Task: estimate the PBE result for CoNiSi₄ (R3̄m).
Answer: a-axis length 3.802 Å, unit cell dimension c 37.40 Å, mass density 4.893 g/cm³, average nearest-neighbor distance 2.301 Å, shortest bond length from Co to its first coordination sphere 2.266 Å and longest Co–neighbour distance in the first coordination sphere 2.341 Å

Task: estimate the PBEsol result for Pb3LaTa3O12 (R3m) (-1% uniaxial strain along [0001]).
Answer: hole eff. mass (directional harmonic avg.) 0.838 mₑ, strain-induced change in total energy 0.754 meV per atom and uniaxial stress (tension positive) -1.697 GPa

Q: What does PBEsol give for KLi3H8N4 (I-4)?
A: The computed E_g is 2.24 eV.

Task: estimate the LDA result for a two-dimensional crystal of Cl₂P₂VZr (in the ZrVAs₂Cl₂ lattice).
Answer: net magnetic moment μ 0.15 μ_B/atom

Q: What does LDA give for HfPtSSe₃ (P3m1) (shear strain of +1.5% between the [112̄0] and [0001] directions)?
A: The near-Fermi-level density of states (DOS, window half-width ≈ 0.2 eV) is 0.138 states/eV per atom.

Task: estimate the PBE+U result for Hg2MnNiF10 (P21/c).
Answer: computed band gap on the k-point mesh, which may exceed the true gap (0 if below 0.1 eV) 1.57 eV

Q: What does PBE give for ordered GeS₀.₅Se₁.₅ (C2) ([001] axis strained uniaxially by -0.8%) (remark: without LO-TO splitting)?
A: The top zone-centre optical mode is 347 cm^-1.

Q: What does r2SCAN give for L12 InLa₃?
A: The heat of formation is -0.39 eV/atom.

Q: What does GFN1-xTB (tight binding) give for B2NP (P3m1) (remark: doubtful: it relaxed to a cell whose proportions differ from the given one's by over 8%)?
A: The near-Fermi-level density of states (DOS, window half-width ≈ 0.4 eV) is 0.236 states/eV per atom.

Q: What does PBE+D3 give for tin monophosphide (P3̄m1) (remark: doubtful: it includes the strain energy of another functional's geometry)?
A: The relative energy vs. the I4mm polymorph is 21.50 meV per atom.

Q: What does MACE-MPA-0 (machine-learned potential) give for BiP₆ (C2/m)?
A: The mean atomic volume is 20.5 Å3/atom.

Task: estimate the EAM (force field) result for B2 cobalt aluminide (in the CoFe lattice).
Answer: polycrystalline shear modulus in the Voigt-Reuss-Hill approximation 70.94 GPa, Young's modulus (Voigt–Reuss–Hill average) 195.5 GPa, c11 299.3 GPa, c12 249.9 GPa and c44 138.7 GPa
Measurements on unstrained CoAl (B2, Pm-3m) find a Young's modulus of 294 GPa.

Q: What does PBE give for ordered InSb₀.₅As₀.₅ (P4̄m2) (in the Ga₂SbAs lattice) (remark: doubtful: the gap is so narrow that the bands may be crossed or inverted)?
A: The computed minimum vertical band gap is 0.072 eV.
Experimentally, InSb0.5As0.5 (alloy, zinc blende, F-43m) has a band gap of 0.11 eV (film, 5 K, magneto-infrared transmission).

Task: estimate the PET-OMat-S (machine-learned potential) result for PdPt₂Te₃ (Cmc2₁) (under biaxial strain of -2% in the (001) plane).
Answer: mean atomic volume 21.9 Å3/atom

Q: What does PBEsol give for CrCo2Al (Fm-3m) (+1.5% biaxial strain in the (111) plane)?
A: The computed E_g is 0.00 eV.
Experiment gives unstrained CrCo2Al (L2_1, Fm-3m) a band gap of 0 eV (metallic, no gap).

Task: estimate the PBEsol result for AlF₆LiMg (P312).
Answer: static k value 5.8

Q: What does MACE-MPA-0 (machine-learned potential) give for MnO₄Rh₂ (Fd3̄m)?
A: The mean atomic volume is 11.9 Å3/atom.

Task: estimate the MACE-MPA-0 (machine-learned potential) result for O₆SnSr₂Ti (I4/m) (under biaxial strain of -4.5% in the (100) plane).
Answer: mean atomic volume 12.2 Å3/atom

Q: What does PBE give for MgSiO3 (R3c) (+3% uniaxial strain along [0001])?
A: The mean atomic volume is 8.8 Å3/atom.
Experiment gives unstrained MgSiO3 (Pbca) a volume of 10.41 Å³/atom (diffraction).

Q: What does PBE give for RbLaZr2O6 (P4/mmm)?
A: The electron effective mass m* is 0.60 mₑ.

Task: estimate the PBE result for ordered Mg₀.₁₂₅Zn₀.₈₇₅O (Pm) ([010] axis strained uniaxially by -1.6%).
Answer: hole eff. mass (directional harmonic avg.) 0.539 mₑ, strain-induced change in total energy 1.176 meV per atom and uniaxial stress (tension positive) -1.941 GPa

Task: estimate the r2SCAN result for Ir₂S₇Sr₃ (C2/m) (remark: doubtful: it includes the strain energy of another functional's geometry).
Answer: heat of formation -1.17 eV/atom

Q: What does LDA give for ordered W₀.₅Mo₀.₅N (Pmm2) ([100] axis strained uniaxially by -1.5%)?
A: The computed E_g is 0.00 eV.

Q: What does PBE give for strontium germanate (R32) (20 GPa) (remark: doubtful)?
A: The hole eff. mass (directional harmonic avg.) is 2.072 mₑ.

Task: estimate the PBE0@PBE result for Cd₂N₄WZn (Pc) (+1.5% (001) biaxial strain, out-of-plane dimension fixed).
Answer: computed E_g 3.10 eV

Task: estimate the PBEsol result for C₅SiSn₆ (Cm) (4 GPa).
Answer: mean atomic volume 16.3 Å3/atom

Task: estimate the r2SCAN result for ScCu3Se3 (R-3) (+3% biaxial strain in the (0001) plane).
Answer: strain-induced change in total energy 12.93 meV per atom and average in-plane stress (σ_xx + σ_yy)/2 (tensile > 0) 3.673 GPa

Q: What does PBE give for TiSnO4 (Cmmm)?
A: The computed minimum vertical band gap is 1.759 eV.

Task: estimate the AM05 result for cubic zirconium dioxide.
Answer: computed minimum vertical band gap 3.697 eV
Experiment gives ZrO2 (monoclinic, P21/c) a smallest direct gap of 5.3 eV (electron energy loss spectroscopy).

Task: estimate the PBEsol result for InAlP2 (P-4m2) (-1% uniaxial strain along [001]).
Answer: computed minimum vertical band gap 1.659 eV
Experiment gives In0.5Al0.5P (zincblende random alloy, F-43m) a smallest direct gap of 2.6 eV (film, low-temperature optical absorption).

Q: What does PBE give for CoFeNiPt (Pmmm) ([001] axis strained uniaxially by +0.8%)?
A: The computed E_g is 0.00 eV.

Q: What does PBE give for wurtzite mercury telluride (P6₃mc)?
A: The heat of formation is -0.19 eV/atom.
Experimentally, HgTe (F-43m) has a formation enthalpy of -7.6 kcal/mol (298 K).